First-principles data

compound; space group; case; functional; result; measured
PdSeS; P2₁/c, monoclinic; under uniaxial strain of +1% in the [001] direction, other dimensions fixed; rVV10; "mean distance to the nearest neighbour 2.325 Å; shortest distance from S to its first shell of neighbours 2.141 Å; longest distance from S to its first shell of neighbours 2.416 Å"; -
Ag₂PdPbO₄; I4̄m2, tetragonal; at a pressure of 1.5 GPa; PBEsol; "lattice constant a 4.540 Å; lattice constant c 10.23 Å; density 9.343 g/cm³; mean distance to the nearest neighbour 2.186 Å; shortest distance from Pd to its first shell of neighbours 1.998 Å; longest distance from Pd to its first shell of neighbours 1.998 Å"; -
Sc2GaAlO6; R3; +1.5% biaxial strain in the (0001) plane; PBEsol; theoretical band gap 4.28 eV; -
LaLuO₃; P3m1, trigonal; -1% isotropic strain within the (0001) plane; WC; theoretical band gap 4.07 eV; unstrained LaLuO3 (perovskite, Pnma): optical gap 5.6 eV
Mg4HfSiO8; F-43m; -; r²SCAN; energy of formation -3.11 eV per atom; -
Sr₂NbTiO₆; P4/mmm, tetragonal; -1% isotropic strain within the (001) plane; PW91; density of states within about 0.2 eV of the Fermi level 0.207 states/eV per atom; -
SrHg₂; P6/mmm, hexagonal; -; PBEsol+D3(BJ); volume 26.1 Å³ per atom; volume 27.13 Å³/atom (diffraction)
CdMn2ZnTe4; R3m; -; PW91; net moment 1.25 μB per atom; -